DFT results

When tetragonal ScNiGa5 (space group P4/mmm) is calculated with r²SCAN+rVV10, the formation energy per atom is -0.48 eV/atom.

When Li2CdSiS4 (space group Pmn21) is calculated with r²SCAN, the formation energy per atom is -1.14 eV/atom.

When rhombohedral LuAuO2 (space group R-3m) is calculated with HSE, the formation energy per atom is -2.28 eV/atom.

We ran r²SCAN+rVV10 on trigonal Rb2HfBr6 (space group P-3m1) and found that its formation energy per atom is -1.84 eV/atom.

When hexagonal TlPbSb (space group P-6m2) is calculated with LDA, the formation energy per atom is 0.01 eV/atom.

We ran GGA-PBEsol on tetragonal YRu2As2 (space group I4/mmm) and found that its formation energy per atom is -0.73 eV/atom.

We ran r²SCAN on trigonal Pt2HfO6 (space group P-31m) and found that its formation energy per atom is -1.61 eV/atom.

Experimentally, ScO(OH) (orthorhombic) has a formation enthalpy of -1093.3 kJ/mol (298 K). We ran HSE06+D3 on orthorhombic ScO(OH) (space group Cmc2_1) and found that its formation energy per atom is -2.79 eV/atom.

When NbO2(ClO2) (space group P21) is calculated with r²SCAN+rVV10, the formation energy per atom is -1.54 eV/atom.

We ran r²SCAN+rVV10 on tetragonal BiThI (space group P4/nmm) and found that its formation energy per atom is -0.61 eV/atom.

When trigonal LaBeGeH (space group P3m1) is calculated with HSE, the formation energy per atom is -0.77 eV/atom.

When MgTaO2N (space group Cc) is calculated with r²SCAN+rVV10, the formation energy per atom is -2.47 eV/atom.

We ran r²SCAN+rVV10 on orthorhombic Zn(NH3)CN2 (space group Fdd2) and found that its formation energy per atom is -0.26 eV/atom.

When tetragonal Li2Be2AsP (space group P4/nmm) is calculated with r²SCAN, the formation energy per atom is -0.62 eV/atom.

We ran r²SCAN+D4 on tetragonal LiLaOI2 (space group P4/nmm) and found that its formation energy per atom is -2.38 eV/atom.

When cubic SrMo2O6 (space group Fm-3m) is calculated with r²SCAN, the formation energy per atom is -2.48 eV/atom.

We ran GGA-PBEsol on YPd2Be3 (space group P6/mmm) and found that its formation energy per atom is -0.52 eV/atom.

When orthorhombic Sb2O2(SO4) (space group P2_12_12) is calculated with r²SCAN+D4, the formation energy per atom is -1.47 eV/atom.

We ran r²SCAN on triclinic Th2PaPt4 (space group P1) and found that its formation energy per atom is -1.21 eV/atom.

As measured, ScNi (Pm-3m) has a formation enthalpy of -89.3 kJ/mol (give or take 0.024, by direct synthesis calorimetry). When cubic ScNi (space group Pm-3m) is calculated with GGA-PBEsol, the formation energy per atom is -0.50 eV/atom.

When tetragonal HgZnGeSe4 (space group P-42c) is calculated with r²SCAN+rVV10, the formation energy per atom is -0.40 eV/atom.

We ran r²SCAN+rVV10 on cubic Cs3Ga3As4O12 (space group P-43m) and found that its formation energy per atom is -1.80 eV/atom.

In the lab, CuGa2O4 (Fd-3m) shows a formation enthalpy of -1228 kJ/mol (298 K). We ran r²SCAN on orthorhombic CuGa2O4 (space group Cmmm) and found that its formation energy per atom is -1.32 eV/atom.

When Sr2Sb (space group I4/mmm) is calculated with rev-vdW-DF2, the formation energy per atom is -0.92 eV/atom.

We ran r²SCAN+rVV10 on Ba2Cd (space group I4/mmm) and found that its formation energy per atom is -0.25 eV/atom.

We ran r²SCAN+rVV10 on monoclinic InGa2AsTe3 (space group Cm) and found that its formation energy per atom is -0.37 eV/atom.

When tetragonal ThHgBiN (space group P4/nmm) is calculated with LDA, the formation energy per atom is -0.95 eV/atom.

When Rh5Sn7 (space group I4mm) is calculated with r²SCAN, the formation energy per atom is -0.45 eV/atom.

We ran r²SCAN+rVV10 on orthorhombic YSeS (space group Immm) and found that its formation energy per atom is -1.96 eV/atom.

We ran r²SCAN+rVV10 on monoclinic Cs2TeSe4 (space group C2/m) and found that its formation energy per atom is -0.78 eV/atom.

When cubic Fr2HfCl6 (space group Fm-3m) is calculated with r²SCAN, the formation energy per atom is -2.31 eV/atom.

When orthorhombic KBr3 (space group Pnnm) is calculated with r²SCAN+rVV10, the formation energy per atom is -1.00 eV/atom.